1. Al (aluminum) (Fm-3m), 20 GPa: DFT (LDA) calculated band gap 0.00 eV; vs lab value: Al (Fm-3m) at ambient pressure: band gap = 0 eV (a metal, no gap)
2. cesium silver bismuth chloride double perovskite: DFT (LDA) calculated band gap 1.56 eV; vs lab value: band gap = 2.77 eV (cubic double perovskite, powder, optical absorption)
3. MgTe3Zn2 (I-4m2): HSE06@PBE calculated band gap 2.39 eV
4. RbICl2 (rubidium dichloroiodide) (R-3m): GW (G0W0 from PBE) calculated band gap 4.34 eV
5. TiBr2 (Fm-3m): HSE06+D3(BJ) calculated band gap 2.96 eV
6. SiC (silicon carbide) (Cmmm): r2SCAN+D3(BJ) calculated band gap 0.00 eV; vs lab value: SiC (4H, P63mc): band gap = 3.26 eV (below 5 K)
7. KYS2 (R-3m): GW (G0W0 from PBE) calculated band gap 3.75 eV; vs lab value: KYS2 (R-3m): optical gap = 4.01 eV (at room temperature, from photoluminescence excitation spectra, on an Eu-doped single crystal)
8. rock salt sodium fluoride: HSE06@PBE calculated band gap 8.44 eV; vs lab value: band gap = 11.5 eV (approximate)
9. Ag2InAu (P4/mmm): DFT (LDA) calculated band gap 0.00 eV
10. NbTa2C3 (P-3m1): DFT-PBEsol calculated band gap 0.00 eV
11. K3AuO (potassium auride oxide) (Pm-3m): DFT (r2SCAN) calculated band gap 0.71 eV
12. PtRu3 (P-6m2): DFT-PBE calculated band gap 0.00 eV
13. As2Mg2Sr (P-3m1), with the lattice vectors of SrCd2As2: HSE06@PBE calculated band gap 1.93 eV
14. MgGeN2 (magnesium germanium nitride) (R3m), under biaxial strain of +2.4% in the (0001) plane, other dimensions fixed: DFT-PBEsol calculated band gap 0.00 eV; vs lab value: MgGeN2 (Pna21): band gap = 4.28 eV (film, optical transmittance)
15. zinc blende boron nitride, under biaxial strain of +0.5% in the (111) plane: HSE06@PBE calculated band gap 5.84 eV; vs lab value: unstrained BN (cubic, F-43m): band gap = 6.0 eV
16. GaAlN2 (P3m1), +2.4% biaxial strain in the (0001) plane: HSE06@PBE calculated band gap 3.83 eV